When unstrained GaP (F-43m) is measured, the volume is 20.24 Å³/atom (diffraction). zinc-blende GaP (+0.8% biaxial strain parallel to (001)) was studied in PBEsol, where its volume equals 20.3 Å³/atom.
CdZn2Sb2 [P-3m1, no. 164] was studied in PBEsol, where its volume equals 23.4 Å³/atom.
Within PBEsol, Al2BP3 [I-4m2, no. 119] is found to have a volume of 17.2 Å³/atom.
GeC [R-3m] (+2.4% uniaxial strain along [0001]) was studied in PET-OMAD-S (machine-learned potential), where its volume equals 12.5 Å³/atom.
Measurements on Li3N (P6/mmm) find a volume of 11.36 Å³/atom (diffraction). Within PBEsol, beta-Li3N is found to have a volume of 8.4 Å³/atom.
In the lab, GaAs (F-43m) at ambient pressure shows a volume of 22.59 Å³/atom (diffraction). zinc-blende GaAs (at 4 GPa) was studied in GFN1-xTB (tight binding), where its volume equals 22.6 Å³/atom.
Experimentally, LaSn3 (Pm-3m) has a volume of 27.34 Å³/atom (diffraction). L12 LaSn3 [Pm-3m] was studied in SCAN, where its volume equals 27.4 Å³/atom.
Within r²SCAN, Ge3Si [P-4m2] is found to have a volume of 22.1 Å³/atom.